First-principles data

Compound; Space group; Method; Remark; Result; measured
hexagonal YSi2; -; PBE+D3; -; ΔEf -0.62 eV/atom; -
perovskite KMgF3; Pm-3m, no. 221; PBE; the highest polar mode's; TO phonon frequency at Γ 420 cm^-1; -
Tl3CuNb2Se12; P21/c, no. 14; r2SCAN; -; ΔEf -0.54 eV/atom; -
NH4Cl phase III; -; PBE0; -; "shear modulus of a randomly oriented polycrystal 12.1 GPa; effective isotropic Young modulus Y 30.9 GPa; isotropic Poisson's ratio 0.276; C11 44.4 GPa; C12 12.3 GPa; C13 12.3 GPa"; -
half-Heusler LuPtBi; -; LAK; -; atomic volume 25.4 A^3/atom; -
alpha-WB; -; r²SCAN+D4; -; ΔEf -0.41 eV/atom; formation enthalpy -71.1 kJ/mol (tetragonal, 298 K)
LuCo3B2; P6/mmm, no. 191; rev-vdW-DF2; -; atomic volume 10.5 A^3/atom; volume 10.77 Å³/atom (diffraction)
scheelite-type BaWO4; I41/a; BEEF-vdW; -; calculated E_gap 4.78 eV; -